First-principles data

HSE06 gives ScAlGa intermetallic (I4/mmm) a density of electronic states g(E) within roughly 0.2 eV on either side of the Fermi level of 0.373 states/eV per atom. rSCAN gives WGe2 (I4/mmm) a density of electronic states g(E) within roughly 0.2 eV on either side of the Fermi level of 0.214 states/eV per atom and a mean Fermi speed of 4.647 10⁵ m/s. In experiments on unstrained TaSe2 (P63/mmc), the volume is 21.75 Å³/atom (diffraction). vdW-DF3-opt2 gives 1T-TaSe2 (P-3m1) (+2% uniaxial strain along [1-100]) a volume of 21.9 Å³ per atom. rev-vdW-DF2 gives Cu2GaBTe4 (I-4) a volume of 25.4 Å³ per atom. PBEsol gives PtIr2Si4 (platinum iridium silicide) (R-3m) (at p = 3 GPa) a volume of 15.1 Å³ per atom. PBEsol gives Cd6HgTe7 (cadmium mercury telluride) (R3m) a theoretical band gap Eg of 0.27 eV. HSEsol+SOC gives TaCu2Al intermetallic (Cmmm) a volume of 13.6 Å³ per atom. SevenNet-0 (machine-learned potential) predicts that Sr3PbS4 (strontium lead sulfide) (P4/mmm) has an elastic modulus C44 of 17.70 GPa, a Poisson's ratio (Hill) of 0.283, a polycrystalline P-wave velocity of 4.293 km s⁻¹, a transverse sound velocity vt of the polycrystalline aggregate of 2.360 km s⁻¹ and a Debye temperature (elastic) of 258.9 K. PBEsol predicts that CsRbSr2As2 (P4mm) has an effective mass of electrons of 0.22 mₑ. PET-OMat-S+D3(BJ) (machine-learned potential) predicts that InAl2Te3 (indium aluminum telluride) (C2/m) has a formation energy from the elements of -0.29 eV per atom. SG4 predicts that Cu3AgGe2S4Te2 (P1) has a mixing energy relative to Ag2GeS2Te and Cu2GeS2Te in the Imm2 structure of 2.893 meV/atom. r²SCAN predicts that CrNi5 (Cmmm) has a formation energy from the elements of 0.03 eV per atom.